compound & symmetry & case & lab value & functional & atomic volume [A^3/atom] \\
\hline
wurtzite cadmium selenide & - & - & volume 28.05 Å³/atom (diffraction) & PBEsol & 28.1 \\
PdNi2Ga & #123 & - & - & TM & 12.2 \\
CdAlAsSe & #160 & - & - & r2SCAN & 25.4 \\
L12 Pt3Al & - & ε_[111] = -2.25%, uniaxial & - & MEAM (force field) & 14.4 \\
AuPAs & #156 & - & - & PBEsol & 17.4 \\
In5GaSe3S3 & #156 & under biaxial strain of +2.25% in the (0001) plane & - & PET-OMAD-S+D3(BJ) (machine-learned potential) & 25.9 \\
AuIrS2 & R-3m & - & - & PBEsol & 18.9 \\
GaAl6As5P2 & #160 & - & - & PBEsol & 22.1 \\
AsSeI & #11 & - & AsSeI (P21/c): volume 30.09 Å³/atom (diffraction) & r2SCAN+D3(BJ) & 30.4 \\
Cd4Al & Immm & - & - & r2SCAN & 20.9 \\
TiNiCuAl & #216 & 8 GPa & - & rMS-RPBEl & 12.5 \\
Sc2Ni2Ge & Immm & - & - & PBEsol & 15.3 \\
Au2In7Sn & #1 & - & - & PET-OMat-S (machine-learned potential) & 26.0 \\
AgCuSb & F-43m & - & - & MACE-MPA-0 (machine-learned potential) & 20.2 \\
Nb4ZnC2P & #187 & - & - & HSE06 & 14.0 \\
InSbCl6 & #149 & - & - & r2SCAN+D3(BJ) & 28.5 \\
NbSiP & #129 & - & - & PET-OMAD-S (machine-learned potential) & 14.9 \\
Cs2PbSe2O8 & #166 & - & - & r2SCAN & 18.0 \\
TaPt2 & Cmcm & - & volume 15.90 Å³/atom (diffraction) & r2SCAN & 16.1 \\
ordered Zr2.5Ti0.5Sn & #139 & - & - & HSE06 & 21.5 \\
MgY2SnN4 & #121 & - & - & HSE12s & 16.0 \\
TaWMo4 & #12 & - & - & PET-OMAD-S (machine-learned potential) & 15.7 \\
BeZn3Se4 & #6 & under biaxial strain of +0.8% in the (010) plane & - & PBEsol & 21.1 \\
Ta2NiAl3 & #194 & 5 GPa & - & PET-OMat-S (machine-learned potential) & 14.4 \\
W8Al3C & P422 & - & - & r2SCAN & 14.4 \\
YSc2GaN4 & #47 & - & - & HSE06 & 11.7 \\
TiPtAu2 & #123 & - & - & r2SCAN & 16.5 \\
ordered GaP0.5As0.25Sb0.25 & #156 & - & - & PBEsol & 22.7 \\
NiCu & #221 & - & - & PBEsol & 10.8 \\
ordered Zr0.5Ti0.5Te2 & #12 & - & - & r2SCAN+D3(BJ) & 29.0 \\
AuZn5 & #189 & 2.5 GPa & - & LDA & 13.6 \\
beta-TiBr3 & P63/mcm & at 2 GPa & TiBr3 (R-3) at ambient pressure: volume 28.21 Å³/atom (diffraction) & rVV10 & 25.7 \\